Relaxed structures from a DFT study of Ag on Mo's site in MoTe2 (P63/mmc)

They can include metastable forms and reference structures, such as a clean host or a free molecule. Learned potentials proposed many of the starting structures, and made any amorphous part.

A periodic cell (AgMo37Te76, charge -3, atomic moments summing to 1.6 μB), relaxed in r2SCAN+rVV10:
114
Lattice="-12.3977 -9.2029 0 -14.1688 6.1353 0 -7.0844 0 -14.1809" pbc="T T T"
Te -17.517 -8.233 -12.463
Te -28.21 -2.106 -12.498
Te -10.692 -2.078 -12.454
Te -21.24 -1.962 -12.472
Te -17.723 -1.965 -12.499
Te -12.469 0.975 -12.499
Te -9.033 0.976 -12.475
Te -17.646 4.066 -12.463
Te -16.016 -5.151 -12.359
Te -26.515 -5.14 -12.426
Te -22.969 -5.124 -12.395
Te -19.484 -5.053 -12.397
Te -14.208 -2.072 -12.422
Te -24.741 -2.042 -12.429
Te -26.589 0.999 -12.437
Te -15.94 1.022 -12.439
Te -23.035 1.062 -12.434
Te -19.486 1.068 -12.424
Te -21.257 4.134 -12.405
Ag -19.472 -7.884 -10.627
Mo -15.699 -7.285 -10.635
Mo -28.284 -4.109 -10.637
Mo -24.764 -4.085 -10.639
Mo -14.173 -4.112 -10.634
Mo -21.252 -3.921 -10.641
Mo -17.75 -3.877 -10.636
Mo -26.53 -1.051 -10.637
Mo -8.973 -1.102 -10.635
Mo -22.988 -0.966 -10.638
Mo -19.464 -0.983 -10.638
Mo -15.975 -1.009 -10.637
Mo -12.436 -1.021 -10.635
Mo -24.841 2.038 -10.635
Mo -14.158 1.998 -10.638
Mo -10.829 1.982 -10.638
Mo -21.267 2.077 -10.636
Mo -17.68 2.058 -10.637
Mo -19.364 5.027 -10.634
Te -16.017 -5.152 -8.912
Te -22.968 -5.122 -8.885
Te -19.485 -5.051 -8.878
Te -19.486 1.066 -8.851
Te -21.256 4.131 -8.865
Te -14.116 4.064 -8.85
Te -17.509 -8.237 -8.801
Te -12.418 -5.138 -8.834
Te -28.206 -2.106 -8.776
Te -14.207 -2.07 -8.848
Te -10.692 -2.078 -8.816
Te -24.74 -2.043 -8.846
Te -21.239 -1.967 -8.807
Te -17.724 -1.965 -8.775
Te -15.94 1.022 -8.835
Te -12.467 0.978 -8.774
Te -9.042 0.974 -8.789
Te -23.034 1.061 -8.838
Te -17.643 4.063 -8.809
Te -19.479 -7.158 -5.36
Te -21.254 -4.088 -5.361
Te -17.708 -4.09 -5.362
Te -8.858 -1.027 -5.352
Te -5.311 -1.026 -5.35
Te -10.627 2.049 -5.354
Te -15.932 -7.155 -5.346
Te -12.395 -7.154 -5.327
Te -24.795 -4.087 -5.345
Te -14.168 -4.091 -5.341
Te -10.633 -4.093 -5.336
Te -23.028 -1.024 -5.338
Te -19.483 -1.019 -5.345
Te -15.934 -1.022 -5.339
Te -12.4 -1.028 -5.337
Te -21.258 2.043 -5.346
Te -17.711 2.045 -5.341
Te -14.17 2.051 -5.339
Te -15.936 5.113 -5.338
Mo -19.479 -5.107 -3.563
Mo -17.71 -2.048 -3.551
Mo -8.856 1.02 -3.56
Mo -5.31 1.022 -3.555
Mo -14.17 -8.182 -3.536
Mo -23.025 -5.11 -3.546
Mo -15.94 -5.107 -3.546
Mo -12.401 -5.107 -3.53
Mo -8.859 -5.114 -3.543
Mo -14.17 -2.051 -3.538
Mo -24.792 -2.049 -3.534
Mo -21.253 -2.046 -3.548
Mo -10.625 -2.047 -3.541
Mo -7.086 -2.047 -3.548
Mo -19.486 1.024 -3.545
Mo -15.94 1.024 -3.542
Mo -12.397 1.025 -3.549
Mo -17.71 4.091 -3.544
Mo -14.166 4.094 -3.54
Te -21.246 -4.094 -1.754
Te -19.479 -1.023 -1.753
Te -8.85 -1.019 -1.752
Te -5.316 -1.021 -1.752
Te -10.621 2.044 -1.755
Te -7.085 2.049 -1.764
Te -15.945 -7.153 -1.746
Te -12.397 -7.157 -1.733
Te -24.79 -4.093 -1.735
Te -17.713 -4.091 -1.749
Te -14.17 -4.092 -1.727
Te -10.627 -4.09 -1.728
Te -7.089 -4.091 -1.745
Te -23.019 -1.024 -1.739
Te -15.944 -1.023 -1.747
Te -12.396 -1.018 -1.746
Te -17.713 2.046 -1.747
Te -14.166 2.047 -1.743
Te -15.94 5.113 -1.736

A periodic cell (AgMo37Te76, charge +1, atomic moments summing to 2 μB), relaxed in r2SCAN+rVV10 with forces of up to 0.13 eV/Å left:
114
Lattice="-12.3977 -9.2029 0 -14.1688 6.1353 0 -7.0844 0 -14.1809" pbc="T T T"
Te -28.282 -2.099 -12.5
Te -10.712 -2.103 -12.47
Te -21.259 -1.989 -12.485
Te -17.727 -1.978 -12.505
Te -12.477 0.977 -12.486
Te -17.677 4.062 -12.489
Te -17.616 -8.228 -12.379
Te -26.569 -5.134 -12.42
Te -23.022 -5.139 -12.416
Te -15.962 -5.129 -12.409
Te -19.474 -5.002 -12.385
Te -24.794 -2.056 -12.431
Te -14.206 -2.063 -12.423
Te -9.018 0.925 -12.417
Te -26.591 0.99 -12.441
Te -23.049 1.021 -12.439
Te -19.501 1.031 -12.419
Te -15.963 1.016 -12.433
Te -21.281 4.094 -12.424
Ag -19.46 -7.165 -10.64
Mo -15.763 -7.219 -10.637
Mo -28.359 -4.097 -10.636
Mo -24.795 -4.096 -10.637
Mo -14.172 -4.112 -10.635
Mo -21.309 -3.949 -10.638
Mo -17.674 -3.91 -10.637
Mo -8.98 -1.156 -10.636
Mo -26.585 -1.057 -10.636
Mo -23.019 -1.018 -10.636
Mo -19.484 -1.039 -10.636
Mo -15.994 -1.031 -10.635
Mo -12.429 -1.027 -10.635
Mo -24.835 2.014 -10.635
Mo -21.289 2.045 -10.637
Mo -14.183 2.007 -10.635
Mo -10.806 1.989 -10.636
Mo -17.712 2.064 -10.635
Mo -19.403 4.987 -10.638
Te -17.619 -8.229 -8.899
Te -23.021 -5.138 -8.858
Te -15.963 -5.13 -8.864
Te -19.476 -5.005 -8.891
Te -9.015 0.926 -8.859
Te -19.501 1.03 -8.854
Te -21.278 4.095 -8.851
Te -14.17 4.071 -8.851
Te -12.421 -5.147 -8.83
Te -28.283 -2.1 -8.772
Te -24.793 -2.057 -8.842
Te -14.205 -2.064 -8.846
Te -10.711 -2.102 -8.802
Te -21.26 -1.993 -8.788
Te -17.728 -1.98 -8.766
Te -23.047 1.02 -8.833
Te -15.962 1.016 -8.836
Te -12.476 0.978 -8.785
Te -17.678 4.062 -8.784
Te -19.481 -7.158 -5.35
Te -15.938 -7.157 -5.34
Te -12.397 -7.159 -5.334
Te -24.797 -4.088 -5.339
Te -21.252 -4.088 -5.345
Te -17.707 -4.09 -5.345
Te -14.167 -4.09 -5.339
Te -10.628 -4.094 -5.337
Te -23.027 -1.022 -5.337
Te -19.483 -1.019 -5.34
Te -15.936 -1.02 -5.338
Te -12.4 -1.026 -5.338
Te -8.859 -1.023 -5.347
Te -5.311 -1.02 -5.344
Te -21.256 2.044 -5.344
Te -17.712 2.044 -5.34
Te -10.628 2.046 -5.349
Te -14.172 2.051 -5.339
Te -15.937 5.112 -5.336
Mo -19.479 -5.114 -3.551
Mo -7.086 -2.045 -3.55
Mo -8.856 1.024 -3.554
Mo -14.169 -8.18 -3.54
Mo -23.024 -5.113 -3.547
Mo -15.939 -5.11 -3.545
Mo -12.398 -5.113 -3.54
Mo -8.855 -5.112 -3.542
Mo -24.795 -2.045 -3.539
Mo -21.253 -2.043 -3.545
Mo -17.71 -2.045 -3.547
Mo -14.17 -2.046 -3.541
Mo -10.626 -2.045 -3.545
Mo -19.485 1.027 -3.545
Mo -15.94 1.025 -3.542
Mo -12.399 1.026 -3.548
Mo -5.316 1.025 -3.548
Mo -17.711 4.091 -3.545
Mo -14.167 4.093 -3.54
Te -21.249 -4.094 -1.756
Te -19.48 -1.021 -1.752
Te -12.396 -1.018 -1.752
Te -8.852 -1.019 -1.755
Te -5.317 -1.023 -1.755
Te -10.626 2.043 -1.754
Te -7.088 2.046 -1.755
Te -15.944 -7.156 -1.749
Te -12.398 -7.159 -1.742
Te -24.791 -4.091 -1.743
Te -17.711 -4.091 -1.75
Te -14.167 -4.092 -1.742
Te -10.626 -4.09 -1.746
Te -7.085 -4.087 -1.747
Te -23.023 -1.024 -1.744
Te -15.942 -1.022 -1.747
Te -17.712 2.045 -1.749
Te -14.167 2.046 -1.745
Te -15.942 5.113 -1.744

A periodic cell (AgMo37Te76, charge -2, atomic moments summing to 0.9 μB), relaxed in r2SCAN+rVV10:
114
Lattice="-12.3977 -9.2029 0 -14.1688 6.1353 0 -7.0844 0 -14.1809" pbc="T T T"
Te -28.225 -2.118 -12.507
Te -10.685 -2.092 -12.462
Te -21.238 -1.968 -12.469
Te -17.71 -1.961 -12.497
Te -12.446 0.963 -12.498
Te -17.635 4.056 -12.473
Te -17.55 -8.246 -12.426
Te -26.513 -5.147 -12.418
Te -22.968 -5.122 -12.399
Te -16.01 -5.15 -12.359
Te -19.475 -5.011 -12.408
Te -14.195 -2.078 -12.42
Te -24.745 -2.049 -12.423
Te -26.583 0.988 -12.432
Te -23.029 1.047 -12.437
Te -15.925 1.02 -12.437
Te -8.987 0.964 -12.427
Te -19.475 1.057 -12.421
Te -21.247 4.099 -12.416
Ag -19.463 -7.821 -10.636
Mo -15.704 -7.284 -10.636
Mo -28.295 -4.112 -10.636
Mo -24.759 -4.094 -10.636
Mo -14.166 -4.122 -10.635
Mo -21.258 -3.924 -10.638
Mo -17.739 -3.873 -10.636
Mo -26.548 -1.061 -10.635
Mo -8.956 -1.145 -10.637
Mo -22.992 -0.972 -10.636
Mo -19.458 -0.994 -10.637
Mo -15.961 -1.007 -10.636
Mo -12.416 -1.033 -10.636
Mo -24.829 2.03 -10.636
Mo -14.14 1.99 -10.636
Mo -10.81 1.989 -10.636
Mo -21.263 2.062 -10.636
Mo -17.67 2.062 -10.637
Mo -19.364 4.986 -10.636
Te -16.011 -5.151 -8.912
Te -22.966 -5.121 -8.875
Te -19.475 -5.009 -8.863
Te -14.196 -2.077 -8.851
Te -19.475 1.056 -8.852
Te -21.248 4.099 -8.856
Te -14.115 4.056 -8.853
Te -17.551 -8.248 -8.849
Te -12.412 -5.149 -8.838
Te -28.225 -2.119 -8.764
Te -10.685 -2.09 -8.81
Te -24.745 -2.049 -8.846
Te -21.237 -1.969 -8.805
Te -17.71 -1.961 -8.775
Te -23.029 1.048 -8.833
Te -15.926 1.02 -8.836
Te -12.444 0.962 -8.774
Te -8.988 0.963 -8.842
Te -17.634 4.056 -8.8
Te -19.479 -7.157 -5.357
Te -21.252 -4.085 -5.359
Te -17.707 -4.088 -5.36
Te -15.935 -7.156 -5.343
Te -12.396 -7.155 -5.331
Te -24.795 -4.087 -5.343
Te -14.169 -4.09 -5.343
Te -10.632 -4.094 -5.336
Te -23.028 -1.022 -5.339
Te -19.483 -1.019 -5.345
Te -15.934 -1.021 -5.338
Te -12.398 -1.029 -5.337
Te -8.857 -1.028 -5.348
Te -5.312 -1.026 -5.346
Te -21.259 2.041 -5.346
Te -17.712 2.043 -5.341
Te -14.17 2.049 -5.34
Te -10.627 2.046 -5.349
Te -15.935 5.111 -5.337
Mo -19.478 -5.107 -3.561
Mo -8.853 1.022 -3.556
Mo -5.313 1.022 -3.551
Mo -14.168 -8.182 -3.54
Mo -23.021 -5.111 -3.549
Mo -15.939 -5.108 -3.546
Mo -12.402 -5.107 -3.533
Mo -8.859 -5.112 -3.541
Mo -7.086 -2.05 -3.548
Mo -24.794 -2.047 -3.538
Mo -21.253 -2.046 -3.547
Mo -17.71 -2.047 -3.55
Mo -14.169 -2.05 -3.538
Mo -10.624 -2.047 -3.541
Mo -19.486 1.025 -3.544
Mo -15.939 1.024 -3.541
Mo -12.398 1.023 -3.548
Mo -17.71 4.089 -3.544
Mo -14.165 4.089 -3.54
Te -21.246 -4.094 -1.756
Te -19.48 -1.023 -1.752
Te -8.85 -1.019 -1.752
Te -5.317 -1.023 -1.752
Te -10.622 2.043 -1.755
Te -7.085 2.051 -1.76
Te -15.943 -7.155 -1.748
Te -12.398 -7.157 -1.736
Te -24.79 -4.094 -1.743
Te -17.713 -4.09 -1.749
Te -14.171 -4.091 -1.73
Te -10.629 -4.088 -1.731
Te -7.089 -4.09 -1.742
Te -23.022 -1.023 -1.742
Te -15.944 -1.023 -1.746
Te -12.397 -1.019 -1.745
Te -17.714 2.044 -1.747
Te -14.166 2.044 -1.741
Te -15.94 5.11 -1.741

A periodic cell (AgMo37Te76, charge -1, atomic moments summing to 1.8 μB), relaxed in r2SCAN+rVV10:
114
Lattice="-12.3977 -9.2029 0 -14.1688 6.1353 0 -7.0844 0 -14.1809" pbc="T T T"
Te -28.259 -2.104 -12.507
Te -10.699 -2.124 -12.462
Te -17.697 -1.958 -12.49
Te -9.029 0.903 -12.479
Te -12.449 0.979 -12.464
Te -17.656 4.071 -12.473
Te -17.561 -8.23 -12.441
Te -26.529 -5.126 -12.42
Te -22.977 -5.132 -12.418
Te -19.412 -5.057 -12.359
Te -15.982 -5.124 -12.373
Te -24.76 -2.056 -12.421
Te -14.198 -2.068 -12.423
Te -21.225 -2.024 -12.439
Te -26.583 0.98 -12.435
Te -23.023 1.018 -12.439
Te -19.48 1.042 -12.422
Te -15.938 1.037 -12.439
Te -21.259 4.091 -12.419
Ag -19.507 -7.738 -10.674
Mo -15.724 -7.241 -10.635
Mo -28.317 -4.095 -10.635
Mo -24.756 -4.105 -10.631
Mo -14.157 -4.113 -10.633
Mo -21.262 -4.021 -10.617
Mo -17.704 -3.878 -10.627
Mo -26.569 -1.067 -10.634
Mo -8.972 -1.141 -10.646
Mo -22.997 -1.005 -10.634
Mo -19.445 -1.009 -10.631
Mo -15.961 -0.989 -10.634
Mo -12.422 -1.043 -10.636
Mo -24.823 1.999 -10.635
Mo -21.264 2.046 -10.637
Mo -14.162 2.023 -10.635
Mo -10.742 2.008 -10.637
Mo -17.69 2.07 -10.634
Mo -19.385 5.01 -10.642
Te -17.594 -8.203 -8.863
Te -15.979 -5.127 -8.891
Te -21.26 4.099 -8.865
Te -12.412 -5.155 -8.833
Te -22.985 -5.139 -8.838
Te -19.416 -5 -8.831
Te -28.26 -2.106 -8.764
Te -24.76 -2.055 -8.844
Te -14.196 -2.066 -8.844
Te -10.691 -2.114 -8.815
Te -21.23 -2.01 -8.818
Te -17.694 -1.953 -8.77
Te -9 0.924 -8.83
Te -23.022 1.022 -8.831
Te -19.482 1.047 -8.847
Te -15.938 1.038 -8.83
Te -12.446 0.979 -8.81
Te -17.663 4.078 -8.8
Te -14.136 4.076 -8.847
Te -19.481 -7.157 -5.354
Te -21.252 -4.086 -5.356
Te -17.704 -4.087 -5.354
Te -15.936 -7.155 -5.34
Te -12.396 -7.156 -5.331
Te -24.795 -4.087 -5.339
Te -14.166 -4.088 -5.341
Te -10.63 -4.092 -5.335
Te -23.027 -1.021 -5.338
Te -19.482 -1.019 -5.343
Te -15.932 -1.019 -5.336
Te -12.397 -1.026 -5.337
Te -8.857 -1.027 -5.345
Te -5.313 -1.023 -5.345
Te -21.257 2.044 -5.345
Te -17.712 2.044 -5.34
Te -14.169 2.049 -5.339
Te -10.629 2.045 -5.346
Te -15.937 5.111 -5.335
Mo -19.479 -5.108 -3.559
Mo -8.855 1.023 -3.553
Mo -14.169 -8.183 -3.538
Mo -23.021 -5.112 -3.548
Mo -15.935 -5.108 -3.544
Mo -12.399 -5.109 -3.534
Mo -8.856 -5.11 -3.541
Mo -24.794 -2.045 -3.537
Mo -21.252 -2.046 -3.546
Mo -17.708 -2.045 -3.548
Mo -14.167 -2.048 -3.538
Mo -10.625 -2.046 -3.54
Mo -7.084 -2.047 -3.546
Mo -19.486 1.025 -3.544
Mo -15.938 1.026 -3.54
Mo -12.399 1.024 -3.544
Mo -5.314 1.023 -3.55
Mo -17.713 4.09 -3.544
Mo -14.166 4.089 -3.539
Te -21.247 -4.094 -1.756
Te -17.711 -4.09 -1.751
Te -19.479 -1.022 -1.752
Te -8.851 -1.018 -1.751
Te -10.624 2.045 -1.753
Te -7.085 2.051 -1.758
Te -15.944 -7.155 -1.749
Te -12.398 -7.157 -1.737
Te -24.791 -4.092 -1.743
Te -14.167 -4.091 -1.734
Te -10.627 -4.088 -1.734
Te -7.086 -4.089 -1.743
Te -23.021 -1.02 -1.744
Te -15.941 -1.023 -1.745
Te -12.397 -1.02 -1.744
Te -5.316 -1.02 -1.75
Te -17.714 2.045 -1.748
Te -14.167 2.046 -1.74
Te -15.942 5.109 -1.743

A periodic cell (AgMo37Te76, charge -1, atomic moments summing to 1.8 μB), relaxed in r2SCAN+rVV10:
114
Lattice="-12.3977 -9.2029 0 -14.1688 6.1353 0 -7.0844 0 -14.1809" pbc="T T T"
Te -28.214 -2.114 -12.508
Te -10.693 -2.109 -12.453
Te -21.227 -2.014 -12.457
Te -17.712 -1.969 -12.502
Te -9.06 0.928 -12.484
Te -12.481 0.968 -12.482
Te -17.651 4.069 -12.467
Te -17.53 -8.209 -12.437
Te -26.525 -5.143 -12.42
Te -22.984 -5.135 -12.405
Te -15.978 -5.138 -12.363
Te -24.741 -2.058 -12.422
Te -14.201 -2.076 -12.426
Te -26.573 0.984 -12.436
Te -23.021 1.027 -12.44
Te -19.487 1.044 -12.422
Te -15.953 1.021 -12.436
Te -21.255 4.115 -12.416
Te -19.435 -5.087 -12.344
Ag -19.498 -7.724 -10.671
Mo -15.688 -7.27 -10.636
Mo -28.301 -4.103 -10.635
Mo -24.763 -4.102 -10.631
Mo -14.149 -4.111 -10.633
Mo -21.267 -3.982 -10.621
Mo -17.702 -3.871 -10.626
Mo -26.537 -1.062 -10.633
Mo -8.966 -1.096 -10.645
Mo -22.982 -0.999 -10.633
Mo -19.455 -1.012 -10.631
Mo -15.971 -1.015 -10.635
Mo -12.432 -1.044 -10.637
Mo -24.814 2.007 -10.635
Mo -14.18 2.003 -10.634
Mo -10.806 1.985 -10.638
Mo -21.267 2.06 -10.638
Mo -17.702 2.062 -10.635
Mo -19.377 5.042 -10.642
Te -17.559 -8.188 -8.86
Te -22.99 -5.144 -8.855
Te -15.972 -5.142 -8.901
Te -19.432 -5.04 -8.865
Te -21.257 4.122 -8.867
Te -12.401 -5.151 -8.832
Te -28.219 -2.114 -8.761
Te -24.742 -2.057 -8.841
Te -14.199 -2.073 -8.843
Te -10.686 -2.1 -8.823
Te -21.23 -2.003 -8.801
Te -17.708 -1.961 -8.76
Te -9.035 0.945 -8.825
Te -23.019 1.032 -8.83
Te -19.49 1.05 -8.847
Te -15.954 1.021 -8.833
Te -12.477 0.967 -8.79
Te -17.658 4.075 -8.806
Te -14.132 4.06 -8.846
Te -19.482 -7.157 -5.353
Te -21.251 -4.087 -5.352
Te -17.704 -4.087 -5.351
Te -15.935 -7.156 -5.341
Te -12.395 -7.157 -5.331
Te -24.795 -4.086 -5.34
Te -14.167 -4.09 -5.341
Te -10.63 -4.093 -5.336
Te -23.026 -1.022 -5.337
Te -19.482 -1.018 -5.342
Te -15.933 -1.02 -5.336
Te -12.398 -1.027 -5.337
Te -8.858 -1.027 -5.347
Te -5.312 -1.023 -5.346
Te -21.257 2.045 -5.343
Te -17.712 2.045 -5.339
Te -10.63 2.045 -5.347
Te -14.171 2.05 -5.339
Te -15.937 5.111 -5.336
Mo -19.478 -5.109 -3.556
Mo -8.857 1.022 -3.554
Mo -14.169 -8.183 -3.538
Mo -23.022 -5.112 -3.547
Mo -15.936 -5.108 -3.544
Mo -12.4 -5.11 -3.535
Mo -8.856 -5.111 -3.541
Mo -24.793 -2.045 -3.536
Mo -21.251 -2.045 -3.545
Mo -17.709 -2.045 -3.547
Mo -14.167 -2.05 -3.538
Mo -10.625 -2.046 -3.541
Mo -7.084 -2.046 -3.547
Mo -19.485 1.025 -3.544
Mo -15.939 1.026 -3.54
Mo -12.4 1.024 -3.546
Mo -5.315 1.023 -3.55
Mo -17.712 4.09 -3.544
Mo -14.166 4.091 -3.539
Te -21.247 -4.094 -1.754
Te -19.478 -1.022 -1.75
Te -8.851 -1.019 -1.752
Te -5.316 -1.021 -1.75
Te -10.625 2.044 -1.753
Te -7.087 2.05 -1.758
Te -15.945 -7.155 -1.749
Te -12.398 -7.158 -1.737
Te -24.79 -4.092 -1.741
Te -17.711 -4.09 -1.748
Te -14.167 -4.092 -1.734
Te -10.627 -4.089 -1.736
Te -7.086 -4.089 -1.743
Te -23.019 -1.021 -1.742
Te -15.941 -1.022 -1.745
Te -12.397 -1.019 -1.746
Te -17.714 2.046 -1.747
Te -14.167 2.047 -1.741
Te -15.942 5.109 -1.741

A periodic cell (AgMo37Te76, charge +1, atomic moments summing to 2.1 μB), relaxed in r2SCAN+rVV10:
114
Lattice="-12.3977 -9.2029 0 -14.1688 6.1353 0 -7.0844 0 -14.1809" pbc="T T T"
Te -28.294 -2.093 -12.466
Te -10.715 -2.098 -12.494
Te -21.273 -1.972 -12.487
Te -17.732 -1.994 -12.478
Te -12.475 0.973 -12.495
Te -17.66 4.041 -12.5
Te -17.607 -8.286 -12.411
Te -26.565 -5.14 -12.422
Te -23.028 -5.133 -12.415
Te -15.966 -5.135 -12.42
Te -19.519 -4.968 -12.422
Te -24.798 -2.057 -12.439
Te -14.199 -2.069 -12.416
Te -26.595 0.994 -12.437
Te -23.061 1.027 -12.432
Te -19.502 1.033 -12.425
Te -15.964 1.007 -12.434
Te -21.278 4.096 -12.407
Te -8.952 0.959 -12.327
Mo -15.82 -7.208 -10.633
Ag -19.175 -6.974 -10.636
Mo -28.358 -4.122 -10.635
Mo -24.801 -4.09 -10.637
Mo -14.19 -4.125 -10.634
Mo -17.692 -3.968 -10.636
Mo -21.32 -3.926 -10.637
Mo -9.017 -1.181 -10.636
Mo -26.568 -1.051 -10.635
Mo -23.035 -1.021 -10.637
Mo -19.5 -1.026 -10.636
Mo -15.983 -1.03 -10.635
Mo -12.408 -1.029 -10.634
Mo -24.849 2.042 -10.635
Mo -21.284 2.033 -10.636
Mo -14.182 1.998 -10.636
Mo -10.832 1.996 -10.636
Mo -17.717 2.059 -10.635
Mo -19.363 4.966 -10.635
Te -17.61 -8.288 -8.856
Te -23.027 -5.132 -8.859
Te -19.52 -4.968 -8.852
Te -14.199 -2.068 -8.851
Te -8.954 0.959 -8.942
Te -21.278 4.096 -8.863
Te -14.166 4.063 -8.851
Te -15.968 -5.134 -8.849
Te -12.425 -5.142 -8.831
Te -28.293 -2.095 -8.802
Te -24.796 -2.057 -8.833
Te -10.712 -2.098 -8.774
Te -21.273 -1.973 -8.786
Te -17.733 -1.997 -8.794
Te -23.06 1.025 -8.84
Te -19.503 1.032 -8.846
Te -15.963 1.008 -8.837
Te -12.474 0.975 -8.776
Te -17.66 4.042 -8.77
Te -19.483 -7.16 -5.351
Te -8.859 -1.023 -5.353
Te -10.628 2.042 -5.352
Te -15.939 -7.16 -5.342
Te -12.401 -7.16 -5.338
Te -24.799 -4.09 -5.34
Te -21.256 -4.088 -5.346
Te -17.709 -4.091 -5.344
Te -14.171 -4.092 -5.339
Te -10.632 -4.096 -5.34
Te -23.03 -1.023 -5.34
Te -19.484 -1.02 -5.341
Te -15.94 -1.023 -5.34
Te -12.404 -1.027 -5.341
Te -5.314 -1.024 -5.342
Te -21.259 2.042 -5.347
Te -17.713 2.044 -5.339
Te -14.174 2.049 -5.341
Te -15.939 5.112 -5.336
Mo -19.483 -5.115 -3.553
Mo -7.09 -2.048 -3.552
Mo -12.401 1.024 -3.551
Mo -8.857 1.02 -3.554
Mo -14.171 -8.182 -3.54
Mo -23.025 -5.116 -3.55
Mo -15.942 -5.116 -3.543
Mo -12.401 -5.116 -3.541
Mo -8.858 -5.114 -3.545
Mo -24.799 -2.046 -3.542
Mo -21.256 -2.045 -3.547
Mo -17.713 -2.046 -3.546
Mo -14.173 -2.047 -3.542
Mo -10.628 -2.046 -3.55
Mo -19.487 1.023 -3.546
Mo -15.941 1.022 -3.544
Mo -5.316 1.024 -3.547
Mo -17.711 4.09 -3.544
Mo -14.171 4.09 -3.54
Te -21.253 -4.093 -1.756
Te -19.485 -1.022 -1.751
Te -12.398 -1.02 -1.754
Te -8.857 -1.023 -1.755
Te -5.321 -1.024 -1.756
Te -17.715 2.043 -1.75
Te -10.628 2.04 -1.756
Te -7.09 2.046 -1.756
Te -15.943 -7.16 -1.744
Te -12.4 -7.16 -1.741
Te -24.793 -4.093 -1.748
Te -17.715 -4.093 -1.75
Te -14.171 -4.092 -1.745
Te -10.628 -4.089 -1.747
Te -7.088 -4.09 -1.749
Te -23.026 -1.024 -1.746
Te -15.945 -1.022 -1.747
Te -14.17 2.044 -1.746
Te -15.943 5.114 -1.741

A periodic cell (AgMo37Te76, atomic moments summing to 2.5 μB), relaxed in r2SCAN+rVV10:
114
Lattice="-12.3977 -9.2029 0 -14.1688 6.1353 0 -7.0844 0 -14.1809" pbc="T T T"
Te -28.253 -2.108 -12.504
Te -10.716 -2.09 -12.456
Te -21.265 -1.991 -12.476
Te -17.741 -1.976 -12.506
Te -12.493 0.97 -12.494
Te -17.677 4.056 -12.475
Te -17.552 -8.236 -12.422
Te -26.568 -5.142 -12.421
Te -23.044 -5.116 -12.418
Te -15.992 -5.134 -12.381
Te -14.221 -2.068 -12.421
Te -24.78 -2.048 -12.419
Te -26.595 0.995 -12.434
Te -23.052 1.035 -12.44
Te -19.516 1.034 -12.414
Te -15.972 1.013 -12.432
Te -9.052 0.975 -12.429
Te -21.284 4.107 -12.421
Te -19.494 -5.077 -12.286
Ag -19.497 -7.686 -10.655
Mo -15.732 -7.251 -10.635
Mo -28.342 -4.102 -10.635
Mo -24.808 -4.097 -10.633
Mo -14.177 -4.11 -10.632
Mo -21.353 -3.939 -10.629
Mo -17.702 -3.878 -10.628
Mo -26.578 -1.051 -10.632
Mo -8.982 -1.098 -10.64
Mo -23.006 -0.988 -10.632
Mo -19.49 -1.032 -10.631
Mo -16.004 -1.025 -10.633
Mo -12.447 -1.027 -10.634
Mo -24.834 2.025 -10.633
Mo -14.191 1.997 -10.635
Mo -10.852 2.017 -10.633
Mo -21.3 2.062 -10.635
Mo -17.721 2.055 -10.635
Mo -19.404 5.013 -10.64
Te -19.494 -5.053 -8.95
Te -17.57 -8.228 -8.865
Te -15.988 -5.138 -8.882
Te -19.515 1.038 -8.853
Te -9.037 0.986 -8.862
Te -21.284 4.111 -8.856
Te -23.047 -5.117 -8.845
Te -12.424 -5.141 -8.83
Te -28.255 -2.11 -8.763
Te -24.779 -2.05 -8.846
Te -14.219 -2.067 -8.844
Te -10.71 -2.086 -8.814
Te -21.265 -1.988 -8.785
Te -17.738 -1.971 -8.755
Te -23.049 1.038 -8.825
Te -15.971 1.016 -8.836
Te -12.494 0.97 -8.775
Te -17.681 4.059 -8.799
Te -14.172 4.06 -8.848
Te -19.479 -7.158 -5.351
Te -15.934 -7.156 -5.338
Te -12.394 -7.158 -5.333
Te -24.797 -4.087 -5.34
Te -21.249 -4.09 -5.35
Te -17.709 -4.09 -5.35
Te -14.168 -4.089 -5.34
Te -10.63 -4.093 -5.335
Te -23.028 -1.022 -5.335
Te -19.482 -1.018 -5.341
Te -15.934 -1.02 -5.336
Te -12.399 -1.028 -5.335
Te -8.859 -1.025 -5.344
Te -5.311 -1.023 -5.344
Te -21.257 2.044 -5.342
Te -17.712 2.045 -5.338
Te -10.628 2.044 -5.346
Te -14.172 2.05 -5.337
Te -15.937 5.111 -5.335
Mo -19.478 -5.112 -3.552
Mo -8.854 1.023 -3.553
Mo -14.166 -8.181 -3.539
Mo -23.022 -5.112 -3.55
Mo -15.939 -5.106 -3.544
Mo -12.4 -5.112 -3.538
Mo -8.857 -5.111 -3.54
Mo -24.795 -2.047 -3.536
Mo -21.251 -2.045 -3.546
Mo -17.71 -2.045 -3.549
Mo -14.168 -2.048 -3.538
Mo -10.626 -2.047 -3.54
Mo -7.085 -2.046 -3.548
Mo -19.485 1.026 -3.544
Mo -15.94 1.026 -3.54
Mo -12.4 1.024 -3.546
Mo -5.316 1.022 -3.548
Mo -17.711 4.09 -3.543
Mo -14.166 4.092 -3.538
Te -15.943 -7.154 -1.751
Te -21.248 -4.095 -1.756
Te -19.479 -1.022 -1.751
Te -8.851 -1.019 -1.752
Te -5.317 -1.023 -1.751
Te -10.624 2.043 -1.755
Te -7.086 2.048 -1.755
Te -12.396 -7.158 -1.738
Te -24.788 -4.094 -1.742
Te -17.712 -4.089 -1.748
Te -14.167 -4.094 -1.738
Te -10.629 -4.092 -1.739
Te -7.086 -4.088 -1.744
Te -23.02 -1.024 -1.744
Te -15.943 -1.023 -1.746
Te -12.397 -1.019 -1.747
Te -17.714 2.045 -1.746
Te -14.166 2.046 -1.742
Te -15.941 5.113 -1.742
